r2SCAN meta-GGA predicts that ordered GeS0.5Se0.5 [Pm] ((001)-plane biaxial strain: +3%) has a computed VBM–CBM gap of 1.36 eV. When unstrained GeS0.5Se0.5 (alloy, Pnma) is measured, the band gap is 1.28 eV (optical absorption).
DFT (PBE) gives spinel zinc thiochromite [Fd-3m] ((001)-plane biaxial strain: -1.6%) (remark: doubtful: the gap is so narrow that the bands may be crossed or inverted) a computed VBM–CBM gap of 0.06 eV.
DFT (PBEsol) gives α-gallium oxide (+1% uniaxial deformation along [0001]) a computed VBM–CBM gap of 2.62 eV. Measurements on unstrained Ga2O3 (α, corundum, R-3c) find a band gap of 5.1 eV.
HSE03 gives Ba2SrTi3O9 [Cm] a computed VBM–CBM gap of 3.35 eV.
DFT (PBE) gives TlInSSe [P4/mmm] ((100)-plane biaxial strain: +2.4%) a computed VBM–CBM gap of 0.00 eV.
HSE06@PBE predicts that a sheet of PtZrSSe3 (-1.5% biaxial strain in its plane) has a computed VBM–CBM gap of 1.09 eV.
GW (G0W0 from PBE) predicts that NaH (sodium hydride) [Fm-3m] has a computed VBM–CBM gap of 6.07 eV.
PBE0@PBE gives a two-dimensional structure of ordered In0.5Ga0.5Se a computed VBM–CBM gap of 2.95 eV.